DFT results

According to SevenNet-l3i5 (machine-learned potential), MoSe2 (Pa-3) has a volume of 20.2 Å³/atom.

At the DFT (PBEsol) level, Mg2Ti3In (Amm2) shows a volume of 18.7 Å³/atom.

According to r²SCAN+D3(BJ), LaCuO3 (Pbcm) has a volume of 13.8 Å³/atom. Experimentally, LaCuO3 (P4/mmm) has a volume of 11.59 Å³/atom (diffraction).

According to rev-vdW-DF2, AuN2Te (P-1) has a volume of 26.5 Å³/atom.

According to DFT (PBEsol), ZrNbNiP (P21/m) has a volume of 15.2 Å³/atom.

At the r2SCAN meta-GGA level, Zn5Ag4Pd (P4/mmm) shows a volume of 15.2 Å³/atom.

At the rev-vdW-DF2 level, Ca2SCl2 (R-3m) shows a volume of 25.5 Å³/atom.

At the DFT (PBEsol) level, Ta3HfC2As2 (P3m1) shows a volume of 14.2 Å³/atom.

According to PET-OMat-S (machine-learned potential), FeHf4Si (P4/mcc) has a volume of 18.6 Å³/atom.

According to DFT (PBEsol), CoGa2Al6 (Immm) has a volume of 16.9 Å³/atom.

At the HSE06 hybrid DFT level, Ga2ZnSe4 (Fd-3m) shows a volume of 21.9 Å³/atom.

At the DFT (PBEsol) level, ScGaAl2N4 (Pm) shows a volume of 11.6 Å³/atom.

At the MACE-MPA-0 (machine-learned potential) level, MoCo2 (P63/mmc) shows a volume of 12.1 Å³/atom.

At the HSE06 hybrid DFT level, Ga2CuPSe2 (I-4m2) shows a volume of 21.5 Å³/atom.

According to DFT (PBEsol), RbK3In4Sb4H4 (R3m) has a volume of 28.4 Å³/atom.

At the HSE06 hybrid DFT level, Ba2HgAsSb (P21/m) shows a volume of 37.2 Å³/atom.

According to optB88-vdW, L12 Ir3Ti has a volume of 14.5 Å³/atom. In the lab, it shows a volume of 14.36 Å³/atom (diffraction).

According to r²SCAN+D3(BJ), BaCuSb (P63/mmc) has a volume of 28.6 Å³/atom.

At the HISS level, Cr3W3Os2S8 (P1) (remark: doubtful: the cell isn't fully relaxed) shows a volume of 15.2 Å³/atom.

At the PET-MAD-S 1.6 (machine-learned potential) level, LaPdSn (Pnma) shows a volume of 24.5 Å³/atom.

According to r2SCAN meta-GGA, Cu7Pt5 (C2/m) has a volume of 13.3 Å³/atom.

At the PET-OMat-S (machine-learned potential) level, TiTaSi2 (R-3m) shows a volume of 16.8 Å³/atom.

According to r2SCAN meta-GGA, ordered BaSr0.25Ca0.75Bi (I-42m) has a volume of 40.4 Å³/atom.

At the DFT (PBEsol) level, Ta2ZrC (Cmmm) shows a volume of 15.9 Å³/atom.